Computed values

At the PBEsol level, Y2Ni2Te (P-6m2) (-2% biaxial strain in the (0001) plane) shows a theoretical VBM–CBM gap of 0.00 eV.
At the HSE12s level, W₃Ru (Pm3̄n) shows a theoretical VBM–CBM gap of 0.00 eV.
According to HSE12s, HfSnSe₂Te₂ (P3̄m1) (-1.2% uniaxial strain parallel to [0001]) has a theoretical VBM–CBM gap of 0.00 eV.
At the PBEsol level, Pt₄AgTiCu₄ (Pmmm) ((100) plane strained biaxially by -1.5%) shows a theoretical VBM–CBM gap of 0.00 eV.
According to GW (G0W0@r²SCAN), HfSn₂GeO₈ (Cmm2) has a theoretical VBM–CBM gap of 3.95 eV.
At the DD-r²SCANH level, KTlGe₂Br₆ (R3) shows a theoretical VBM–CBM gap of 4.73 eV.
According to HSE06, In₄N₂PAs (Pmm2) has a theoretical VBM–CBM gap of 0.00 eV.
At the WC level, Y2SiTe (I41/amd) shows a theoretical VBM–CBM gap of 0.00 eV.
At the r2SCAN level, KNaSe (P4/nmm) shows a theoretical VBM–CBM gap of 2.68 eV.
At the HSE06 level, KAgMgS2 (P2/c) shows a theoretical VBM–CBM gap of 3.24 eV.
At the PBEsol level, HfAgZn₂ (Immm) shows a theoretical VBM–CBM gap of 0.00 eV.
At the HSE06 level, FrBe₂BO₃F₂ (R32) shows a theoretical VBM–CBM gap of 7.15 eV.
At the HISS level, SrAg₂PbCl₆ (R3̄) (pressure: 1.5 GPa) shows a theoretical VBM–CBM gap of 5.02 eV.
According to DD-r²SCANH, PbGe₂Te₃ (Cm) ((001) plane strained biaxially by -2%) has a theoretical VBM–CBM gap of 0.75 eV.
At the r²SCAN+SOC level, MoTi2Al (Fm-3m) (on the lattice of MoMn2Al) shows a theoretical VBM–CBM gap of 0.00 eV.
According to HSE06, Ruddlesden–Popper Sr₃Ti₂O₇ (+1.5% shear deformation between [100] and [001]) has a theoretical VBM–CBM gap of 3.43 eV. Experimentally, unstrained Sr3Ti2O7 (I4/mmm) has a band gap of 3.22 eV (powder, photoelectrochemical photocurrent spectrum).
At the HSE06 level, ordered AgBr₀.₂₅Cl₀.₇₅ (Amm2) shows a theoretical VBM–CBM gap of 2.41 eV.
At the HSE06 level, MgSeO4 (I-4) (+1.5% biaxial strain in the (001) plane) shows a theoretical VBM–CBM gap of 6.29 eV.
According to HSE06, CuAu-ordered CuAlSe2 (P-4m2) has a theoretical VBM–CBM gap of 1.93 eV. Experiment gives CuAlSe2 (chalcopyrite, I-42d) a band gap of 2.67 eV.
According to r2SCAN, AlGa₃TiO₈ (Cm) (pressure: 15 GPa) has a theoretical VBM–CBM gap of 3.27 eV.
At the HSE06 level, LaRh₂Li₄ (I4/mmm) shows a theoretical VBM–CBM gap of 0.00 eV.
At the B3LYP level, Mg₃BeSTe₃ (R3m) shows a theoretical VBM–CBM gap of 3.14 eV.
According to HISS+SOC, Pt₂CuIn (I4/mmm) has a theoretical VBM–CBM gap of 0.00 eV.
According to B3LYP, HgMg₃S₃Se (R3m) has a theoretical VBM–CBM gap of 2.33 eV.
At the PBEsol level, rubidium niobate (P4mm) shows a theoretical VBM–CBM gap of 1.66 eV.
At the HSE06 level, RhGaS (Pmn2₁) shows a theoretical VBM–CBM gap of 0.82 eV.
According to optB86b-vdW, Au₅In (P6̄m2) has a theoretical VBM–CBM gap of 0.00 eV.
At the HSE06 level, Pd₅Zn (Cmmm) shows a theoretical VBM–CBM gap of 0.00 eV.
According to DD-PBE0, scheelite-type SrMoO4 (I41/a) has a theoretical VBM–CBM gap of 6.37 eV.
At the TPSS level, palladium(II) hexafluoropalladate(IV) (R3̄c) shows a theoretical VBM–CBM gap of 0.00 eV.
According to LDA, HfPtS3Te (P3m1) has a theoretical VBM–CBM gap of 0.00 eV.
At the SCAN+rVV10 level, WPtRu (P4/nmm) shows a theoretical VBM–CBM gap of 0.00 eV.